| Crystal | Symmetry | System | Method | Result | expt. |
|---|---|---|---|---|---|
| Ti3Hf3Ge2Si(10-10) surface | P-62m | 12.1 Å film | optB86b-vdW | density of states N(E) averaged over approximately E_F ± 0.2 eV 0.918 states/eV per atom | - |
| Al2Ga6AsSb7 | P3m1 | neutral vacancy on the Al sublattice (site 2 of 2), 48-atom cell, from the pure elements | DFT (PBEsol) | E_form 1.9 eV | - |
| Ga3Rh4Sc | Pmmm | - | hybrid DFT (HSE06) | density of states N(E) averaged over approximately E_F ± 0.4 eV 0.233 states/eV per atom | - |
| SnPb2S3(010) surface | Imm2 | 8.8 Å film | sX-LDA | EA 3.5 eV | - |
| AuScBaTe3(110) surface | P2_1/m | 11.5 Å film | HSEsol | theoretical electronic band gap 1.6 eV | - |
| Cu8BaP4 | P-1 | substitutional Au impurity at the Cu site (11-fold site), 1 in 16 | DFT (r2SCAN) | density of states N(E) averaged over approximately E_F ± 0.4 eV 0.312 states/eV per atom | - |
| Sn2InAg7Au2 | Amm2 | neutral vacancy on the Sn sublattice (next to 6 Ag, 2 In and 4 Sn), 36-atom cell, from the pure elements | PET-OMat-S (machine-learned potential) | E_form -0.2 eV | - |
| CrBO4 | I-4 | - | DFT (PBEsol) | G_Hill 27.84 GPa; Young's modulus (Voigt–Reuss–Hill average) 63.41 GPa; elastic stiffness coefficient c11 71.20 GPa; elastic stiffness coefficient c12 -20.42 GPa; elastic stiffness coefficient c13 21.82 GPa; elastic stiffness coefficient c33 110.9 GPa | - |
| AlNiPtMg | F-43m | neutral Al antisite on the Ni site, 32-atom cell, from the pure elements | DFT (r2SCAN) | E_form 0.7 eV | - |
| tetragonal GeO2 | - | substitutional Pd impurity at the Ge site, 1 in 16 | r2SCAN+D3(BJ) | theoretical largest energy gap near the Fermi level 2.161 eV; theoretical HOMO-LUMO gap 2.161 eV | undoped GeO2 (rutile, P42/mnm): band gap 4.68 eV (10 K, optical absorption) |
| Al3CrZn2O8 | R-3m | neutral Al antisite on the Zn site, 28-atom cell | rev-vdW-DF2+U+SOC | total spin moment per cell 6.955 μB; largest on-site spin moment 3.464 μB; highest atom-resolved orbital moment m_L in absolute value 0.025 μB | - |
| rock-salt GaN | Fm-3m | (110) surface, 4.5 Å film | DFT (PBEsol) | γ_surf 2.2 J/m² | - |
| Pt3Rb2S4 | Fmmm | substitutional O impurity at the S site, 1 in 16 | hybrid DFT (HSE06) | substitution energy E_sub 0.5 eV | - |
| Ga3In5Te2Se6 | Cm | 2D sheet, 1 layer | DFT (LDA) | theoretical electronic band gap 1.5 eV | - |
| AgCa2TeO6 | P1 | neutral interstitial Ag, 30-atom cell | DFT (PBEsol) | density of states N(E) averaged over approximately E_F ± 0.4 eV 0.229 states/eV per atom | - |
| RhNi4Cu4 | I4/mmm | (110) surface, 10.7 Å film | DFT (r2SCAN) | magnetic moment 0.4 Bohr magnetons per atom | - |